DFT results

formula & symmetry & system & functional & theoretical VBM–CBM gap [eV] & experimental value \\
\hline
cubic AlOs₂Ta(110) slab & Fm3̄m & 4.4 Å film & PBEsol & 0.00 & - \\
Mg₃Sc & - & (111) slab, about 8 Å thick, with Al for the outermost Mg & PBE & 0.00 & - \\
trigonal C₂Na₂Pd(112̄0) slab & P3̄m1 & 4.5 Å film & LDA & 1.30 & bulk C2Na2Pd (P-3m1): smallest direct gap = 2.09 eV (powder, diffuse reflectance) \\
orthorhombic NbS₂Se₂W & Pmm2 & - & PBE+rVV10L & 0.00 & - \\
diamond cubic Si & Fd-3m & (111) surface, 12.6 Å film, hydrogen-capped & rSCAN & 1.19 & bulk Si (adamantine, Fd-3m): band gap = 1.12 eV (300 K) \\
wurtzite InP & P63mc & - & HSE06@PBE & 1.30 & InP (P63mc): band gap = 1.42 eV (nanostructure, 300 K, photoluminescence) \\
CoNiSi₂ & - & (010) slab, about 12 Å thick (on the ordered crystal's own axes), with Ir for the outermost Co & PBEsol & 0.00 & - \\
AgCuIn₄ & - & (100) slab, about 10 Å thick & r2SCAN & 0.00 & - \\
monoclinic Ge₂SSe₃ & C2 & - & PW91 & 1.52 & - \\
hexagonal AlInN₆Sr₆ & P6̄ & - & PBE+D3(BJ) & 0.49 & - \\
rhombohedral CuIr & R3̄m & - & r2SCAN+rVV10 & 0.00 & - \\
monoclinic NaO₂Sb(001) slab & C2/c & 4.4 Å film & HSE06@PBE & 3.67 & - \\